{"compound": "bcc wolfram", "lab value": "longitudinal speed of sound = 5410 m/s, or 5.41 km/s, transverse speed of sound = 2.89 km/s (ultrasonic), Debye temperature = 400 K (compiled low-temperature limit)", "method": "BEEF-vdW", "longitudinal elastic wave velocity [km/s]": 5.19, "transverse elastic wave velocity [km/s]": 2.85, "characteristic Debye temperature Θ [K]": 374}
{"compound": "C16 Zr2Ni", "space_group": "I4/mcm", "lab value": "longitudinal speed of sound = 4.3 km/s (tetragonal CuAl2-type, 300 K, ultrasonic sound velocity), transverse speed of sound = 1.801 km/s (tetragonal CuAl2-type, 300 K, ultrasonic sound velocity), Debye temperature = 221 K (calorimetric, ac calorimetry)", "method": "LAK", "longitudinal elastic wave velocity [km/s]": 4.41, "transverse elastic wave velocity [km/s]": 1.53, "characteristic Debye temperature Θ [K]": 179}
{"compound": "1T-hafnium(IV) telluride", "space_group": "P3̄m1, trigonal", "method": "vdW-DF2", "longitudinal elastic wave velocity [km/s]": 2.47, "transverse elastic wave velocity [km/s]": 1.45, "characteristic Debye temperature Θ [K]": 135}
{"compound": "Pb₂Pd", "space_group": "I4/mcm, tetragonal", "lab value": "Debye temperature = 152 K (calorimetric, low-temperature specific heat)", "method": "PBE+D3", "longitudinal elastic wave velocity [km/s]": 2.92, "transverse elastic wave velocity [km/s]": 1.33, "characteristic Debye temperature Θ [K]": 155}
{"compound": "spinel CdCr2Se4", "space_group": "Fd-3m", "lab value": "Debye temperature = 237 K (polycrystal, calorimetric, low-temperature heat capacity)", "method": "PBE+U", "longitudinal elastic wave velocity [km/s]": 4.15, "transverse elastic wave velocity [km/s]": 2.11, "characteristic Debye temperature Θ [K]": 245}
{"compound": "chromium tetraphosphide", "space_group": "C2/c, monoclinic", "method": "DFT-PBE", "longitudinal elastic wave velocity [km/s]": 8.15, "transverse elastic wave velocity [km/s]": 5.07, "characteristic Debye temperature Θ [K]": 664}
{"compound": "molybdenum", "space_group": "Im3̄m, cubic", "lab value": "longitudinal speed of sound = 6250 m/s (298 K), transverse speed of sound = 3.569 km/s (cubic, 0 K), Debye temperature = 380 K (bcc, mean value)", "method": "DFT-r2SCAN", "longitudinal elastic wave velocity [km/s]": 6.58, "transverse elastic wave velocity [km/s]": 3.51, "characteristic Debye temperature Θ [K]": 465}
{"compound": "Eu", "space_group": "Im-3m", "lab value": "Eu (bcc, Im-3m): Debye temperature = 121 K", "method": "rVV10", "longitudinal elastic wave velocity [km/s]": 2.25, "transverse elastic wave velocity [km/s]": 1.27, "characteristic Debye temperature Θ [K]": 117}